[DFT-r2SCAN] palmierite-type Ba₃P₂O₈ (remark: without LO-TO splitting): highest Γ-point phonon frequency = 1045 cm⁻¹ [measured: highest zone-centre phonon 1043 cm⁻¹ (powder, Raman)]
[RS-DDH] tetragonal ordered BeSn₀.₅Ge₀.₅As₂ (I-4): calculated smallest direct gap = 1.466 eV
[HSE06+D3(BJ)] trigonal SnMo₃S₅Te₃ (P3m1): V/N = 20 Å^3/atom
[MS-PBEl] tetragonal aluminium arsenate (I-4), +1% biaxial strain parallel to (001): ΔE vs. the undeformed cell = 0.153 meV/atom, direction-averaged in-plane stress σ_ip (positive for tension) = 0.358 GPa
[BEEF-vdW] Ge2Y2S5 (P-3m1): enthalpy of formation = -1.3 eV per atom
[AM05] tetragonal YRu₂GeSi (I4mm): V/N = 17 Å^3/atom
[DFT-PBEsol] Hf2TiZr6Ag3 (Cmmm): bulk modulus B_0 = 112 GPa
[PBEsol+D3(BJ)] trigonal KLaPbF₆ (P3) (remark: doubtful): calculated smallest direct gap = 5.040 eV
[HISS] monoclinic ordered PbSe₀.₈Te₀.₂ (C2/m): V/N = 30 Å^3/atom
[DFT-HSE06] orthorhombic ordered Rb₀.₅K₀.₂₅Na₀.₂₅AuSe₀.₅S₀.₅ (Imm2): average distance between Na and its 13 nearest neighbours = 3.719 Å
[PET-MAD-S 1.6 (machine-learned potential)] orthorhombic Nb₆MoRh (Cmmm) (remark: without LO-TO splitting): highest Γ-point phonon frequency = 213 cm⁻¹
[GFN1-xTB (tight binding)] cubic Ag₇Cu (Fm-3m) (remark: without LO-TO splitting): highest Γ-point phonon frequency = 178 cm⁻¹